Computed values

Task: estimate the PET-OMat-S (machine-learned potential) result for tetragonal NbCoSi2 (P4/nmm, No. 129) (remark: without LO-TO splitting).
Answer: highest Γ-point phonon frequency 419 cm^-1

Task: estimate the DFT (PBEsol) result for hexagonal VWPt6 (P-6m2, No. 187) (remark: without LO-TO splitting).
Answer: highest Γ-point phonon frequency 209 cm^-1

Q: What does hybrid DFT (HSE06) give for rhombohedral ordered AlSb0.75As0.25 (R-3m, No. 166)?
A: The atomic volume is 22 Å^3/atom.

Q: What does RPA@r²SCAN give for chalcopyrite BeCN2 (I-42d)?
A: The enthalpy of formation is -0.4 eV per atom.

Q: What does DFT (r2SCAN) give for tetragonal HgPbTe2 (P-4m2, No. 115)?
A: The a is 4.805 angstrom, the c is 7.203 angstrom, the density ρ is 6.620 g/cm³, the mean nearest-neighbor separation is 2.939 angstrom and the mean separation ⟨d⟩ between tellurium and its 4 closest neighbors is 3.008 angstrom.

Q: What does DFT (r2SCAN) give for tetragonal BeInAlSe4 (I-4, No. 82)?
A: The C33 is 69.41 GPa, the C44 is 37.39 GPa, the Poisson's ratio (Voigt–Reuss–Hill average) is 0.258, the speed of sound (longitudinal, polycrystalline) is 4.255 km s⁻¹, the transverse sound velocity vt of the polycrystalline aggregate is 2.430 km s⁻¹ and the θD from the mean sound velocity is 277.7 K.

Task: estimate the DFT (r2SCAN) result for orthorhombic ordered Ba0.5Sr0.5O2 (Pmmn, No. 59) (2 + 2 superlattice).
Answer: harmonic mean of the directional hole effective masses 1.103 m_e

Task: estimate the rVV10 result for trigonal ZrSn3S7Se (P3m1, No. 156).
Answer: C13 15.05 GPa, C33 35.03 GPa, C44 9.57 GPa and Poisson's ratio (Voigt–Reuss–Hill average) 0.259

Q: What does BEEF-vdW give for cubic CuAl (Pm-3m, No. 221) (+2.4% biaxial strain in the (001) plane)?
A: The atomic volume is 13 Å^3/atom.
In the lab, unstrained CuAl (C2/m) shows a volume of 14.03 Å³/atom (diffraction).

Task: estimate the hybrid DFT (HSE06) result for tetragonal MgVRu2 (P4/mmm, No. 123) (remark: doubtful: it includes the strain energy of another functional's geometry).
Answer: enthalpy of formation -0.4 eV per atom

Task: estimate the DFT (PBEsol) result for monoclinic K2SrCd2S4 (C2/m, No. 12).
Answer: mean separation ⟨d⟩ between cadmium and its 4 closest neighbors 2.562 angstrom

Q: What does PET-OMAD-S (machine-learned potential) give for trigonal PbCdSnSe3 (P3m1, No. 156)?
A: The enthalpy of formation is -0.5 eV per atom.

Task: estimate the TASK result for rhombohedral Al6BAs7 (R3m, No. 160).
Answer: electron band mass 0.13 m_e

Q: What does DFT (r2SCAN) give for cubic NiAlGe (F-43m, No. 216) (at 8 GPa)?
A: The atomic volume is 14 Å^3/atom.

Q: What does hybrid DFT (HSE06) give for orthorhombic Cs2SiAsP (Ima2, No. 46)?
A: The incompressibility is 16 GPa.

Q: What does DFT (PBEsol) give for orthorhombic MgSbAs (I212121, No. 24)?
A: The incompressibility is 33 GPa.